Simulation summary

trigonal Li2SrMgP2 (P-3m1) / r²SCANh / calculated smallest direct gap 2.68 eV / ρ_calc 2.82 g/cm3
WO(PO4) (Pnma) / r²SCAN+rVV10 / average volume per atom 14.0 Å³/atom; vs experiment: WO(PO4) (Pna21): volume 13.67 Å³/atom (diffraction)
orthorhombic CuMnFeO4 (Imma) / DFT-r2SCAN / calculated smallest direct gap 0.60 eV
orthorhombic K2Pd3Se4 (Fmmm) / a Pourbaix diagram (r²SCAN, with tabulated energies of ions and oxides) / maximum percentage of non-O, non-H atoms lost to dissolution or gas evolution at pH 1 from −0.7 to 0.7 V 67 % / volume of O-bearing solid corrosion products normalised to the parent volume where the parent is least stable in the −0.7 to 0.7 V window at pH 1 0.0 / worst-case Pourbaix instability (pH = 1, E = −0.7 to 0.7 V) 0.50 eV per atom
triclinic S2O3Cl3 (P1) / r²SCAN+D4 / ρ_calc 2.04 g/cm3
orthorhombic BNI (Aem2) / r²SCAN+rVV10 / net magnetic moment μ 0.00 μ_B/atom
monoclinic Ba2SrSnSe4 (P2/m) / r²SCAN+rVV10 / average volume per atom 32.4 Å³/atom
CsRb2LuTa2O8 (P-3m1) / DFT-r2SCAN / ρ_calc 6.04 g/cm3 / atomisation energy per atom 6.10 eV per atom
monoclinic RaSnSe2 (Pm), spin-restricted / vdW-DF-cx / E_f -1.22 eV per atom
defect chalcopyrite ZnGa2Se4 / DD-RSH-CAM with spin-orbit coupling / calculated excess of the smallest direct bandgap over the fundamental bandgap at the DD-RSH-CAM level 0.00 eV
post-perovskite NaNiF3 / DFT-PBE / max. atomic moment 1.63 μ_B / net magnetization 0.00 T / ferromagnetic stabilization energy relative to the lowest competing magnetic order -20 meV per magnetic atom; vs experiment: NaNiF3 (perovskite, Pnma): ordered moment 2.2 μB (for Ni, neutron diffraction); NaNiF3 (phase not stated): saturation moment per atom 0.0118 μB (in a saturating field, 77 K, weak ferromagnetic moment of canted antiferromagnet)
orthorhombic MnVO4 (Cmmm) / r²SCAN+U / E_f -2.17 eV per atom
tetragonal Na4CO4 (I-42m) / DFT-HSE06 / calculated band gap 4.06 eV
trigonal K2BaO2 (P-3m1) / DFT-HSE06 / calculated smallest direct gap 4.17 eV
hexagonal Cs3KO (P63/mmc) / DFT-PBE / net magnetic moment μ 0.00 μ_B/atom
tetragonal Fr3AuPb4 (P-4m2) / r²SCAN+rVV10 / E_f -0.30 eV per atom
hexagonal Rb2PuCl6 (P63mc) / r²SCAN+rVV10 / ρ_calc 3.91 g/cm3 / energy above the convex hull of competing phases -69 meV per atom / atomisation energy per atom 3.76 eV per atom
tetragonal NiWO4 (I41md) / r²SCAN+U (remark: the magnetic order is undecided) / max. atomic moment 1.69 μ_B / net magnetization 0.36 T / ferromagnetic stabilization energy relative to the lowest competing magnetic order 0.4 meV per magnetic atom; vs experiment: NiWO4 (P2/c): ordered moment 2.25 μB (single crystal, for Ni, single-crystal neutron diffraction)
1T-ZrSe2 (P-3m1) / r²SCAN+rVV10 / ρ_calc 5.38 g/cm3 / atomisation energy per atom 5.36 eV per atom; vs experiment: density 5.47 g/cm³, cohesive energy 5.09 eV per atom (heats of formation)
orthorhombic BeInI4 (P222) / DFT-HSE06 / calculated smallest direct gap 3.01 eV
trigonal Y2Bi4Se9 (P-3m1) / DFT-HSE06 / calculated band gap 1.01 eV
tetragonal K2ReCl6 (P4/mmm) / r²SCAN+rVV10 / net magnetic moment μ 0.33 μ_B/atom
tetragonal RbCoO2 (I-42d) / DFT-r2SCAN / ρ_calc 4.61 g/cm3 / energy above the convex hull of competing phases 8 meV per atom / atomisation energy per atom 4.22 eV per atom; vs experiment: RbCoO2 (orthorhombic, Pbca): density 4.46 g/cm³ (powder, directly measured, not X-ray density)
cubic SbF3 (Pm-3m) / r²SCAN+rVV10 / calculated smallest direct gap 1.81 eV